{"compound": "Ca₂Cr₂Cu₂S₅Te", "space_group": "Pm, no. 6", "method": "mBJ", "maximum local spin moment [Bohr magnetons]": 2.803}
{"compound": "NaMnO₂ (sodium manganese oxide)", "space_group": "P1̄, no. 2", "system": "at the lattice parameters of AgMnO₂", "method": "PBEsol", "maximum local spin moment [Bohr magnetons]": 3.370, "observed": "unstrained NaMnO2 (P-1): ordered moment = 2.92 μB (for Mn, neutron powder diffraction)"}
{"compound": "BaIrSiO6", "space_group": "P312", "system": "+6.75% shear strain between [0001] and [11-20]", "method": "HSE06", "maximum local spin moment [Bohr magnetons]": 1.581}
{"compound": "Cr₄PdAlS₈ (chromium palladium aluminum sulfide)", "space_group": "F4̄3m, no. 216", "system": "↑↑↓↓ spin order", "method": "PBEsol", "maximum local spin moment [Bohr magnetons]": 2.601, "ΔE relative to the FM-initialised state [meV per Cr atom]": 36.31, "electronic DOS in a window of about ±0.4 eV centered on the Fermi energy [states/eV per atom]": 0.494}
{"compound": "CdMoF6", "space_group": "R-3", "method": "r²SCAN+rVV10", "maximum local spin moment [Bohr magnetons]": 1.277}
{"compound": "Fe", "space_group": "Fm3̄m, no. 225", "system": "uniaxially strained by +0.5% along [111]", "method": "PBEsol", "remark": "doubtful", "maximum local spin moment [Bohr magnetons]": 0.422, "observed": "unstrained Fe (fcc, Fm-3m): ordered moment = 0.7 μB (for Fe, metastable fcc phase)"}
{"compound": "Cs3RbIr2Cl2Br10", "space_group": "Pmm2", "system": "at 4 GPa", "method": "LDA", "remark": "doubtful: the smearing may have much effect on the result", "maximum local spin moment [Bohr magnetons]": 0.001}
{"compound": "NaCrSe₂ (sodium chromium selenide)", "space_group": "P3̄m1, no. 164", "method": "r²SCAN+SOC", "maximum local spin moment [Bohr magnetons]": 3.132, "maximum absolute local orbital moment [Bohr magnetons]": 0.003, "observed": "NaCrSe2 (R-3m): ordered moment = 2.36 μB (for Cr, powder neutron diffraction)"}